Calculated properties

| crystal | space group | system | expt. | method | remark | result |
|---|---|---|---|---|---|---|
| ordered AlP0.5As0.5 | Pmc21 | - | - | DFT (PBEsol) | - | lowest optical phonon at the zone centre (negative if imaginary) 70.00 cm⁻¹; mean lattice thermal conductivity at 300 K 37.34 W/(m K); mean lattice thermal conductivity at 300 K with a single isotope of each element 37.34 W/(m K) |
| ZrAuCuAl | F-43m | - | - | HSE06 hybrid DFT | without LO-TO splitting | highest zone-center phonon 228 cm⁻¹ |
| CaO | P63mc | - | CaO (Fm-3m): volume = 13.91 Å³/atom (diffraction) | r2SCAN meta-GGA | - | volume 17.6 Å³ per atom |
| MgAg2Cu | I4/mmm | +1.2% equibiaxial strain in (110) | - | vdW-DF3-opt1 | - | density of states within about 0.2 eV of the Fermi level 0.294 states/eV per atom; mean Fermi velocity 12.15 10⁵ m/s; energy relative to the unstrained cell 1.657 meV/atom; mean in-plane stress, positive in tension 1.738 GPa |
| InSbO4 | F-43m | - | - | rSCAN | - | volume 29.3 Å³ per atom |
| ordered Sn0.4Si0.2Ge0.4 | R3m | under an applied pressure of 4 GPa | - | DFT (PBEsol) | - | density of states within about 0.2 eV of the Fermi level 0.132 states/eV per atom |
| ZnIn4P4S | R3m | - | - | r2SCAN meta-GGA | - | electron effective mass 0.10 electron masses |
| CdTiTeO6 | P312 | - | - | r2SCAN+rVV10 | - | formation energy -1.97 eV per atom |